Q: What does DFT-HSE06 give for cubic CdO2 (Pa-3, cubic)?
A: The theoretical minimum direct band gap is 3.19 eV.

Q: What does r2SCAN+rVV10 give for AuCu2AsTe4 (I-42m, tetragonal)?
A: The bulk elastic modulus is 60 GPa.

Task: estimate the DFT-r2SCAN result for a (111) slab of Cu3PdZr4 (Pmm2, orthorhombic).
Answer: γ_surf 1.6 J m-2

Task: estimate the DFT-r2SCAN result for Ga2Y4O (I4/mmm, tetragonal).
Answer: theoretical band gap 0.0 eV

Task: estimate the DFT-r2SCAN result for RuLa2Ba (R-3m, rhombohedral).
Answer: calculated density 5.38 g/cm3, E_compound − E_competing phases 85 meV/atom, cohesive energy 4.20 eV/atom and electronic DOS g(E_F) 0.56 per eV per atom

Task: estimate the DFT-r2SCAN result for Mn11Ge8 (Pnma).
Answer: modulus of elasticity in shear 63 GPa and E-modulus 149 GPa

Q: What does HISS give for In8SbAs7F48 (R-3, rhombohedral)?
A: The theoretical HISS band gap is 4.77 eV.

Q: What does r2SCAN+rVV10 give for BiSn2Cd2P3 (C2, monoclinic)?
A: The ΔE for the lowest-energy site swap of two unlike atoms is 0.75 eV.

Q: What does DFT-r2SCAN give for PbZr2N (P63/mmc, hexagonal)?
A: The volume per atom is 18 A^3/atom.

Task: estimate the DFT-r2SCAN result for Be26PdSe27 (F-43m).
Answer: formation energy per atom -0.9 eV/atom

Q: What does r2SCAN+rVV10 give for Ag4Tl5Te4 (I4/m, tetragonal)?
A: The formation energy per atom is -0.2 eV/atom.

Task: estimate the r2SCANh result for IrBiO4 (P21/c, monoclinic).
Answer: largest local moment 0.67 Bohr magnetons and magnetization 0.00 T

Task: estimate the DD-r2SCANH with spin-orbit coupling result for wurtz-stannite CdCu2SiS4.
Answer: smallest vertical gap relative to the band gap E_g, both from DD-r2SCANH 0.00 eV

Q: What does HSE06+D3 give for SiSe2 (P42/nmc, tetragonal)?
A: The volume per atom is 23 A^3/atom.
Experimentally, SiSe2 (Ibam) has a volume of 28.28 Å³/atom (diffraction).

Task: estimate the r2SCAN+DMFT at 600 K with a fixed double counting result for Mn2As (P4/nmm, tetragonal) (double counting: fixed, kelvin: 600).
Answer: proportion of states on the magnetic ions at the poorer edge of the DMFT band gap, defined as 0 if the gap is absent or set by a broad band 0.00 %

Task: estimate the r2SCAN+rVV10 result for Y3Te4 (C2/m, monoclinic).
Answer: net magnetization 0.0 μB/atom